Computed values

Calculations on CuGe2P3 (space group Imm2) with PET-MAD-S 1.6 (machine-learned potential) (remark: without LO-TO splitting) yield a maximum zone-center phonon frequency (no LO-TO splitting) of 366 1/cm. With PET-OMAD-S (machine-learned potential), we obtain for calcium copper phosphide (CaCu₄P₂) (space group R-3m, #166) (-0.5% biaxial strain in the (0001) plane) (remark: without LO-TO splitting) a maximum zone-center phonon frequency (no LO-TO splitting) of 290 1/cm. Calculations on indium palladium arsenide (InPd₅As) (space group P4/mmm, #123) with r²SCAN-L yield a calculated Eg of 0.00 eV. Calculations on lithium iron silicide (LiFe₂Si) (space group Fm-3m, #225) with MACE-MPA-0 (machine-learned potential) yield a G_VRH of 55.27 GPa, a modulus of elasticity (Hill average) of 145.2 GPa, a C11 of 165.0 GPa, a C12 of 112.2 GPa, a C44 of 90.19 GPa and a ν_VRH of 0.314. With hybrid DFT (HSE06), we obtain for NbVW (space group P-3m1) (+1.8% shear strain between [0001] and [1-100]) (remark: without LO-TO splitting) a maximum zone-center phonon frequency (no LO-TO splitting) of 279 1/cm. Calculations on Ca3SeC3 (space group Cmmm) (+0.5% uniaxial strain along [010]) with PET-MAD-S 1.6+D3(BJ) (machine-learned potential) (remark: without LO-TO splitting) yield a maximum zone-center phonon frequency (no LO-TO splitting) of 1692 1/cm. With DFT (PBEsol), we obtain for YSbO2S (space group P3m1) a calculated Eg of 1.87 eV. With optB86b-vdW+U+SOC, we obtain for lutetium boride (Lu₂B) (space group R-3m, #166) (on the lattice of Gd2B) an average DOS within approximately ±0.2 eV of the Fermi level of 1.439 states/eV per atom. With BEEF-vdW, we obtain for intermetallic Li₂AuGa (space group F-43m, #216) a volume per atom of 15.5 Å³/atom. Experiment gives Li2AuGa (F-43m) a volume of 14.81 Å³/atom (diffraction). With vdW-DF2, we obtain for Ca₃AsBrCl₂ (space group P4/mmm, #123) a formation energy of -2.29 eV/atom. Calculations on tin lead silicide (Sn₂PbSi₅) (space group Cm, #8) with HISS yield a volume per atom of 25.1 Å³/atom. With PET-MAD-S 1.6 (machine-learned potential), we obtain for InB₄N₃P₂ (space group Imm2, #44) a volume per atom of 10.2 Å³/atom.